CsGa(SeO3)2 (C2/m): theory against experiment

Volume: calculated: r²SCAN 16.73 Å³/atom | measured: 16.47 Å³/atom (173 K, diffraction)